Q: What does PBEsol+D3(BJ) give for Na2S (sodium sulfide) (space group No. 225)?
A: The average volume per atom is 22.0 Å³/atom.
As measured, it has a volume of 23.39 Å³/atom (diffraction).

Q: What does SevenNet-l3i5 (machine-learned potential) give for LaNi3Pb2 (space group No. 191) (at 1.5 gigapascals)?
A: The average volume per atom is 19.4 Å³/atom.

Q: What does GGA-PBE give for BiCl3 (bismuth chloride) (space group No. 221) ((001)-plane biaxial strain: -2%)?
A: The elastic strain energy is 10.10 meV atom⁻¹ and the average of the two in-plane principal stresses (tension taken as positive) is -2.104 GPa.

Task: estimate the PBE+D3(BJ) result for BiTaC2 (space group R3m).
Answer: mass density 9.279 g/cm³, average nearest-neighbor distance 2.121 Å, lattice constant a 3.462 Å, lattice parameter c 21.41 Å and average Ta-site bond length (4 nearest neighbors) 2.061 Å